Calculated properties

WFe2Zn (Fm-3m, cubic) by r2SCAN => computed band gap with SOC 0.00 eV
C6H8MnN2O4S (Cmcm, orthorhombic) by r2SCAN+rVV10 => Weiss temperature -30 K
Hf4Ir7Ge6 (Im-3m, cubic) by r2SCAN => Bader partial charge averaged over Hf sites 1.88 e, Bader partial charge averaged over Ir sites -1.10 e, Bader partial charge averaged over Ge sites 0.03 e
CaMnOSe (Pnma) by r2SCAN shifted to the HSE06 gap => refractive index in the long-wavelength limit 2.22, high-frequency relative permittivity 4.92, n at 589 nm 2.34, long-wavelength Δn 0.101, double refraction for 589 nm light 0.142, νd 13
NaTl2InBr6 (R-3, rhombohedral) by r2SCAN+rVV10 => magnitude of CQ(Br) 170 MHz, highest NQR transition frequency for Br 85.1 MHz
KGdTe4 (P4/nbm, tetragonal) by r2SCAN+rVV10 => DOS-weighted average of E − E_VBM over occupied Te 5s states -11.36 eV, n(Te 5p) per atom summed over filled states 4.4, DOS-weighted average of E − E_VBM over occupied Te 5p states -2.91 eV
Ni3InSnSe2 (R-3m, rhombohedral) by r2SCAN => interband ε2 averaged over 800–2500 nm 25
Ca2Zn4Al3 (Cmce, orthorhombic) by r2SCAN => plasma frequency 4.22 eV, rms electron group velocity at EF 6.25 ×10⁵ m/s, ρ0 × λ 18.4 ×10⁻¹⁶ Ω m², smallest intraband plasma frequency 3.30 eV, largest principal value of ωp 4.86 eV, resistivity–mean free path product along the best axis 14.8 ×10⁻¹⁶ Ω m²
La5CuAg4 (P4/mmm, tetragonal) by r2SCAN => La 5d projected DOS at the Fermi level (states/eV per La atom) 1.05, La 4f projected DOS at the Fermi level (states/eV per La atom) 0.12, Cu 3d projected DOS at the Fermi level (states/eV per Cu atom) 0.12, Ag 4d projected DOS at the Fermi level (states/eV per Ag atom) 0.066
Cs2Hg3Sn2S8 (P-1, triclinic) by r2SCAN+rVV10 => bulk modulus B0 21 GPa
SrCu5In (I-4m2, tetragonal) by r2SCAN => bare Drude plasma energy 4.65 eV, minimum Drude plasma frequency over polarization directions 4.42 eV, lowest plasmon excitation energy 11.53 eV, negative of the ratio of the real to the imaginary part of the permittivity at 633 nm 1.2, solar absorptance of an opaque sample 30 %, T_lum (film thickness 10 nm) 39 %
CeYO2S (P3m1, trigonal) by r2SCAN shifted to the HSE06 gap => computed absorption edge offset above Eg 0.03 eV, lowest photon energy with direct absorption coefficient α_dir ≥ 10 μm⁻¹ 2.78 eV, coefficient of direct absorption for 589 nm light 0.00 per μm, ideal solar cell efficiency for a 0.5 μm thick absorber with direct absorption only 8.4 %
brownmillerite (tetracalcium aluminoferrite) by HSE06 => maximum absolute local magnetic moment on Fe (atomic-sphere integration) 3.93 μ_B
Nb2MoFe (P4/mmm, tetragonal) by r2SCAN => bare Drude plasma energy 6.00 eV, lowest plasmon excitation energy 11.96 eV, solar absorptance of an opaque sample 37 %, T_lum (film thickness 10 nm) 14 %, hyperbolic bandwidth 0.00 eV, interband ε2 averaged over 800–2500 nm 40
Rb2Li3GaS4 (Ibam) by r2SCAN => atomic volume 22.2 Å^3/atom
LaPd2In3 (P6/mmm, hexagonal) by r2SCAN => L* 74, CIELAB a* 11, b* 5, C* 12
FrVN2 (Fd-3m, cubic) by HSE06 => computed bandgap energy 1.23 eV
perovskite sodium zinc fluoride by r2SCAN shifted to the HSE06 gap => refractive index in the long-wavelength limit 1.44, high-frequency relative permittivity 2.07, n at 589 nm 1.45, long-wavelength Δn 0.001, double refraction for 589 nm light 0.001, νd 91; vs expt.: refractive index 1.44 (powder, at 589 nm, grain immersion in white light)
HfPdCuAl (F-43m) by r2SCAN => density of states at the Fermi energy including spin-orbit interaction 0.37 per eV per atom
NaLaSe4 (P4/nbm) by r2SCAN + SOC => valence-band spin-splitting energy 0.00 meV, spin-splitting parameter α of the valence band 0.00 eV Å, energy separation of the spin-split conduction bands 0.00 meV, conduction-band spin-splitting constant α 0.00 eV Å
Mg2CoF6 (R3) by r2SCAN+U => computed minimum direct band gap 4.12 eV
Y4Ni3Au (Pmm2, orthorhombic) by r2SCAN => volume-normalized absorption cross section of a small nanosphere in water (400–700 nm) 20 μm²/μm³, volume-normalized absorption cross section of a small nanosphere in water (700–1350 nm) 5.5 μm²/μm³
Tl2CrUCl8 (P-1, triclinic) by r2SCAN+U+rVV10 => E_form -1.59 eV atom⁻¹
C22H12MnO8 (P-1, triclinic) by HSE06 => computed minimum direct band gap 3.29 eV
HfCu5Au6 (Immm, orthorhombic) by r2SCAN => Re(ε) at 633 nm -8.0, imaginary dielectric function ε2(633 nm) 20
LuNiAl2 (Cmcm) by r2SCAN => bulk modulus B0 106 GPa
Y4GeSbSe2 (P2/m, monoclinic) by r2SCAN+rVV10 => magnitude of CQ(Sb) 29.9 MHz, highest NQR transition frequency for Sb 8.46 MHz
La2Sc2Mg15 (R-3m, rhombohedral) by r2SCAN => plasma frequency 2.68 eV, rms electron group velocity at EF 3.22 ×10⁵ m/s, ρ0 × λ 24.3 ×10⁻¹⁶ Ω m², smallest intraband plasma frequency 2.46 eV, largest principal value of ωp 3.06 eV, resistivity–mean free path product along the best axis 19.5 ×10⁻¹⁶ Ω m²
Y2RhIrIn4 (Amm2) by r2SCAN => reflectivity for light of wavelength 450 nm 51 %, reflectivity for light of wavelength 550 nm 48 %, reflectivity for light of wavelength 633 nm 52 %, reflectivity for light of wavelength 650 nm 52 %
Sc3Ni5Ga6 (Pmmn, orthorhombic) by r2SCAN => nearest-neighbour Ni–Ga distance 2.39 Å, Ni–Ni nearest-neighbor distance 2.47 Å, nearest-neighbour Sc–Ni distance 2.75 Å, nearest-neighbour Sc–Ga distance 2.77 Å
BaAuTe2 (I-42d, tetragonal) by r2SCAN+rVV10 => elastic constant C11 64.8 GPa, elastic constant C12 54.1 GPa, elastic constant C13 25.1 GPa, elastic constant C33 52.5 GPa, elastic constant C44 2.1 GPa, elastic constant C66 31.4 GPa
La5Cu4GaAl15 (I4mm) by r2SCAN => n(La 5d) per atom summed over filled states 2.4, barycentre of the filled part of the La 5d band referenced to the Fermi energy -2.25 eV, n(La 4f) per atom summed over filled states 0.1, barycentre of the filled part of the La 4f band referenced to the Fermi energy -1.71 eV, n(Cu 3d) per atom summed over filled states 9.7, barycentre of the filled part of the Cu 3d band referenced to the Fermi energy -3.67 eV